DFT results

r2SCAN+rVV10 run on SeOCl2 in P21/c finished: cell volume per atom = 23.2 Å3/atom
r2SCAN+rVV10 run on Rb3AgMg2Cl9 in P-3m1 finished: cell volume per atom = 25.3 Å3/atom
DFT (r2SCAN) run on Co4Ni8Cu in C2/m finished: cell volume per atom = 10.7 Å3/atom
r2SCAN+rVV10 run on C12H6O4·2H2O in P-1 finished: cell volume per atom = 9.6 Å3/atom; vs measured: volume 10.78 Å³/atom (293 K, diffraction)
DFT (r2SCAN) run on Y3Ni4P4 in Immm finished: cell volume per atom = 15.4 Å3/atom
r2SCAN+rVV10 run on Ca4Ni3Bi8 in P-4m2 finished: cell volume per atom = 26.3 Å3/atom
DFT (r2SCAN) run on Ca3(SeO3)2Cl2 in C2 finished: cell volume per atom = 16.8 Å3/atom
r2SCAN+rVV10 run on GaNpSn2Br8 in P2/m finished: cell volume per atom = 34.7 Å3/atom
DFT (r2SCAN) run on MoRu in Cmmm finished: cell volume per atom = 14.6 Å3/atom
DFT (r2SCAN) run on Ag2Al in Pnma finished: cell volume per atom = 16.4 Å3/atom
DFT (r2SCAN) run on DyTm5N6 in C2/m finished: cell volume per atom = 13.8 Å3/atom
r2SCAN+rVV10 run on Ba2Au4InBi3 in P-4m2 finished: cell volume per atom = 27.8 Å3/atom